Simulation summary

## Ca2ZrSnO6 in Pmm2
r2SCAN+rVV10 results
calculated VBM–CBM gap: 3.92 eV

## Zr2PdSi2 in Immm
SevenNet-0 (machine-learned potential) results
formation energy per atom: -0.94 eV per atom

## Nb (niobium), (110) biaxial strain, ε = +0.8%
HISS+SOC results
density of states within about 0.2 eV of the Fermi energy: 1.211 states/eV per atom
average Fermi velocity: 6.706 10⁵ m/s
E(ε) − E(0): 1.892 meV/atom
mean in-plane normal stress in the tension-positive convention: 1.425 GPa

## orthorhombic GaIn4B2P7 in Imm2, No. 44
r2SCAN meta-GGA results
formation energy per atom: -0.18 eV per atom

## trigonal AlPSnS in P3m1, No. 156
PET-OMAD-S+D3(BJ) (machine-learned potential) results
atomic volume: 22.3 Å3/atom

## LaCmBr3Cl3 in P-6, -3% uniaxial strain along [11-20]
HSE06 hybrid DFT results
calculated VBM–CBM gap: 5.03 eV

## Ca2SnO4 in I4/mmm, at 16 GPa
rigid-ion Morse (force field) results
compression modulus: 203 GPa
expt.: Ca2SnO4 (orthorhombic Pb2PtO4-type, Pbam): bulk modulus = 125 GPa (300 K, high-pressure synchrotron powder XRD)

## monoclinic Mn2CaTl2Te4 in C2/m, No. 12
DFT (PBEsol) results
calculated VBM–CBM gap: 0.66 eV

## Cu3NbS4 in I-42m
DFT (PBEsol) results
formation energy per atom: -0.54 eV per atom

## hexagonal Ga2Cu2ZrHf in P-6m2, No. 187, +1% axial strain along [0001] at fixed cross-section
HSE06 hybrid DFT results
density of states within about 0.4 eV of the Fermi energy: 0.512 states/eV per atom
E(ε) − E(0): 0.604 meV/atom
longitudinal stress in uniaxial tension (+) or compression (−): 1.594 GPa

## tetragonal Co3Ir2 in I4/mmm, No. 139
r2SCAN meta-GGA results
remark: doubtful
magnetic moment per atom: 0.48 μB per atom

## hexagonal CuFeSr2P2 in P-6m2, No. 187
DFT (PBEsol) results
remark: not the ground state
atomic volume: 20.0 Å3/atom

## orthorhombic CuAu3 in Pmmn, No. 59, (001) biaxial strain, ε = -0.8%
r2SCAN meta-GGA results
density of states within about 0.2 eV of the Fermi energy: 0.283 states/eV per atom
E(ε) − E(0): 1.144 meV/atom
mean in-plane normal stress in the tension-positive convention: -1.450 GPa

## orthorhombic CuSc2S in Cmcm, No. 63
DFT (PBEsol) results
density of states within about 0.2 eV of the Fermi energy: 0.535 states/eV per atom

## cubic SnPd3 in Fm-3m, No. 225
r2SCAN meta-GGA results
formation energy per atom: -0.45 eV per atom

## tetragonal Cr5Ge3 in I4/mcm, No. 140
r2SCAN meta-GGA results
formation energy per atom: 0.21 eV per atom